Calculated properties

Calculations on Z phase (TaCrN) with PBEsol yield a lowest optical-branch frequency at the BZ center (negative for an imaginary mode) of 107.4 cm^-1. With SG4, we obtain for CaYPd4Si2P2 in P4mm, no. 99 (+2% uniaxial strain parallel to [110]) an atomic volume of 16 Å³ per atom. Calculations on In3Ga4AlP8 in Pm, no. 6 (under +6.75% shear between [100] and [010]) with GLLB-SC yield a calculated band gap of 1.7 eV. With PBEsol+SOC, we obtain for Na3Mn2BiO6 in C2/m (at 15 GPa) a maximum spin magnetic moment on a single atom of 3.403 μB and a maximum magnitude of the site-projected orbital moment of 0.001 μB. Calculations on Pb2Mn2STe3 in C2/m (on the lattice of Pb2Cd2STe3) with PBEsol yield a total magnetic moment per atom of 1.2 μB/atom. Calculations on CaAgTeF in P4/nmm, no. 129 (-1% uniaxial strain parallel to [001]) with HSE06 yield a me* of 0.24 m0. Calculations on HfVMoGa4 in I-4m2, no. 119 with PET-OMAD-S (machine-learned potential) yield an enthalpy of formation of -0.4 eV per atom. With HSE06+D3(BJ), we obtain for C28H16S2 in P2_1/c, no. 14 (at 6 GPa) (remark: doubtful: the cell isn't fully relaxed) an atomic volume of 8 Å³ per atom. Experiment gives C28H16S2 (P21/c) at ambient pressure a volume of 10.14 Å³/atom (113 K, diffraction). Calculations on IrSn2 in Fm-3m, no. 225 ((001)-plane biaxial strain: -0.8%) with HLE17 yield an electronic DOS in a window of about ±0.2 eV centered on the Fermi energy of 0.401 states/eV per atom and an avg. Fermi velocity vF of 8.076 10⁵ m/s. Calculations on Fe5Co2Pd in I-4m2 with r2SCAN-L yield a calculated band gap of 0.0 eV. With G0W0+BSE, we obtain for HfAl2F8 in C2/m, no. 12 ((010)-plane biaxial strain: +2%) a ground-state direct-exciton binding energy of 1.554 eV, a lowest optically allowed excitonic transition energy of 5.149 eV and a n at 589 nm including e–h interaction of 1.549. With r2SCAN+D3(BJ), we obtain for niobium(IV) sulfide in P6_3/mmc, no. 194 (at the lattice parameters of NbSe2) an electronic DOS in a window of about ±0.4 eV centered on the Fermi energy of 0.641 states/eV per atom. With r2SCAN, we obtain for Cd3Pb3S2Se4 in P3m1 a calculated direct band gap of 1.648 eV. Calculations on MoFe7 in P-6m2, no. 187 with PET-OMat-S (machine-learned potential) yield an enthalpy of formation of 0.1 eV per atom. With r2SCAN, we obtain for SrRu2Se6 in P-31m, no. 162 a stiffness matrix element C33 of 88.84 GPa, a stiffness matrix element C44 of 47.69 GPa, a Poisson's ratio νH in the Hill approximation of 0.293, a vL (polycrystal) of 4.526 km s⁻¹, a vt (polycrystal) of 2.449 km s⁻¹ and a Debye characteristic temperature from elastic data of 286.8 K. Calculations on Au2InBi2 in P63/mmc with MVS yield an electronic DOS in a window of about ±0.2 eV centered on the Fermi energy of 0.348 states/eV per atom.